First-principles data

| compound | space group | system | method | mean atomic volume [A^3/atom] | measured |
|---|---|---|---|---|---|
| hexagonal vanadium(II) sulfide | No. 187 | - | DFT (LDA) | 13 | VS (P63/mmc): volume = 14.21 Å³/atom (diffraction) |
| HfIr2Pt | Cmmm | - | DFT-HSE06 | 15 | - |
| BaPtTlSn2 | Imm2 | - | DFT-HSE06 | 28 | - |
| monoclinic K2AcSbS4 | No. 10 | - | DFT-r2SCAN | 29 | - |
| tetragonal InGa3P2Sb2 | No. 115 | -1% isotropic strain within the (001) plane | DFT (LDA) | 25 | - |
| TaNbAl4 | F-43m | - | DFT-r2SCAN | 16 | - |
| K2PbHfTe4 | P2/m | at 0.5 GPa | PET-OMAD-S (machine-learned potential) | 33 | - |
| hexagonal RbZnAs | No. 187 | - | DFT-HSE06 | 29 | - |